wurtzite CuCl [P63mc, hexagonal] by PBEsol -> formation energy per atom -0.4 eV atom⁻¹; vs expt.: CuCl (F-43m): formation enthalpy -137 kJ/mol (298 K)
NiCuIn [P3m1, trigonal] by PBE -> formation energy per atom 0.0 eV atom⁻¹
KNa3In2Al2 [P-4m2] by PET-MAD-S 1.6 (machine-learned potential) -> formation energy per atom 0.0 eV atom⁻¹
B2 NiAl [Pm-3m] by PBE -> formation energy per atom -0.7 eV atom⁻¹; vs expt.: formation enthalpy -28.3 kcal/mol (CsCl type, 298 K)
TiMoSi4 [F222, orthorhombic] by PBEsol (remark: doubtful: it includes the strain energy of another functional's geometry) -> formation energy per atom -0.6 eV atom⁻¹
ZrPtS2Se2 [Pm] by MS2 (remark: doubtful: it includes the strain energy of another functional's geometry) -> formation energy per atom -0.9 eV atom⁻¹
As2SSe2 [Cm, monoclinic] by PBE+D3(BJ) -> formation energy per atom -0.2 eV atom⁻¹
MgCdTeS [Cm] by PBE -> formation energy per atom -0.8 eV atom⁻¹
In3SbP2 [I-4m2, tetragonal] by PBE -> formation energy per atom -0.1 eV atom⁻¹
ordered Hf0.5Zr0.5S3 [Pm, monoclinic] by LDA -> formation energy per atom -1.4 eV atom⁻¹
AlB3As4 [P-43m, cubic] by PBEsol+D3 (remark: doubtful: it includes the strain energy of another functional's geometry) -> formation energy per atom 0.1 eV atom⁻¹
HfPdSi [Pnma, orthorhombic] by PBE -> formation energy per atom -1.0 eV atom⁻¹
B2 TiRu by PBE -> formation energy per atom -0.8 eV atom⁻¹; vs expt.: formation enthalpy -154 kJ/mol (by calorimetry)
Sc2GaN3 [I4/mmm] by BLYP (remark: doubtful: it includes the strain energy of another functional's geometry) -> formation energy per atom -1.2 eV atom⁻¹
ordered W0.5Mo0.5Se0.5S1.5 [P3m1, trigonal] by PBEsol (remark: doubtful: it includes the strain energy of another functional's geometry) -> formation energy per atom -0.9 eV atom⁻¹
Hg2ZnS2Se [P3m1, trigonal] by PBE -> formation energy per atom -0.3 eV atom⁻¹
Hf2V2CN3 [C2/m, monoclinic] by LDA (remark: doubtful: it includes the strain energy of another functional's geometry) -> formation energy per atom -1.7 eV atom⁻¹
ordered Hf0.5Zr1.5Ga [Fmm2, orthorhombic] by LDA (remark: doubtful: it includes the strain energy of another functional's geometry) -> formation energy per atom -0.5 eV atom⁻¹
ordered InP0.25As0.75 [Cm, monoclinic] by PBE -> formation energy per atom -0.2 eV atom⁻¹
Sc4AlInN6 [Cm, monoclinic] by vdW-DF-cx -> formation energy per atom -1.8 eV atom⁻¹
Hf2ZrS4Se2 [C2/m] by revTPSS (remark: doubtful: it includes the strain energy of another functional's geometry) -> formation energy per atom -1.5 eV atom⁻¹
In2S3 [Imm2, orthorhombic] by PET-OMAD-S (machine-learned potential) -> formation energy per atom -0.5 eV atom⁻¹; vs expt.: In2S3 (I41/amd): formation enthalpy -355.8 kJ/mol (298 K)
ordered Hf0.5Ti0.5SeTe [P2/m, monoclinic], free-standing 2D crystal, 1-layer by PBE+D3(BJ) -> formation energy per atom -0.8 eV atom⁻¹
ordered HfTe0.25Se1.5S0.25 [P3m1, trigonal] by rev-vdW-DF2 -> formation energy per atom -1.4 eV atom⁻¹
In2SbBi [P4mm] by PET-OMat-S (machine-learned potential) (remark: doubtful: it includes the strain energy of another functional's geometry) -> formation energy per atom 0.0 eV atom⁻¹
HfSSe [C2/m], sheet, 1 layer by PET-MAD-S 1.6+D3(BJ) (machine-learned potential) -> formation energy per atom -1.6 eV atom⁻¹
KRbSn2O3 [R-3m, rhombohedral] by MACE-MPA-0 (machine-learned potential) -> formation energy per atom -1.6 eV atom⁻¹
Na6MnCl8 [Fm-3m] by r2SCAN+rVV10 -> formation energy per atom -2.1 eV atom⁻¹
ordered Ba1.5Sr0.5OI2 [Cm, monoclinic] by PBE -> formation energy per atom -2.3 eV atom⁻¹
Hf3SnSe8 [P-3m1, trigonal] by PET-MAD-S 1.6 (machine-learned potential) (remark: doubtful: it includes the strain energy of another functional's geometry) -> formation energy per atom -1.2 eV atom⁻¹
Ca2PbO4 [Pbam] by PBE (remark: doubtful: it includes the strain energy of another functional's geometry) -> formation energy per atom -2.2 eV atom⁻¹
ScTlS2 [P63/mmc, hexagonal] by LDA (remark: doubtful: it includes the strain energy of another functional's geometry) -> formation energy per atom -1.5 eV atom⁻¹